We ran DFT (PBE) on a (110)-oriented surface of InYN<sub>2</sub> (P4/mmm, No. 123) (4.8 Å thick) and found that its surface energy is 0.76 J/m2.
We ran DFT (PBEsol) on a (0001) film of TaMo4 (about 14 Å thick ({111} on the underlying cubic axes), with Re for the outermost Mo) and found that its mean distance to the nearest neighbour is 2.606 Å, its height between the outermost atoms is 12.00 Å and its distance from a replaced site to the nearest atom of the rest of the film is 2.401 Å.
When an ultrathin sheet of α-germanium selenide (number of layers: 1) is calculated with hybrid DFT (HSE06), the ionization energy is 4.73 eV. When GeSe (orthorhombic (GeS-type, Pnma)) is measured, the ionisation energy is 5.47 eV (photoemission).
When the (110) surface of chalcopyrite ZnSnAs2 (I-42d) (6.2 Å film) is calculated with DFT (PBEsol), the mean distance to the nearest neighbour is 2.485 Å, the distance between the film's outermost nuclei is 4.637 Å and the shortest distance between two atoms is 2.427 Å.
We ran DFT (PBE) on a (010)-oriented surface of ZnCd<sub>3</sub>S<sub>2</sub>Se<sub>2</sub> (Cm, No. 8) (4.2 Å thick) and found that its surface energy is 0.23 J/m2.
When a (100) thin film of nickel monosilicide (thickness t ≈ 8 Å) is calculated with DFT (PBE), the work function is 4.92 eV.
When an ultrathin sheet of iridium ditelluride (P-3m1, No. 164) (number of layers: 1) is calculated with PBE+D3(BJ), the theoretical band gap is 0.00 eV. As measured, bulk IrTe2 (C2/m) has a band gap of 0 eV (a metal, no gap).
When an ultrathin sheet of boron oxide (R-3c, No. 167) (number of layers: 1) is calculated with rev-vdW-DF2, the ionization energy is 7.28 eV.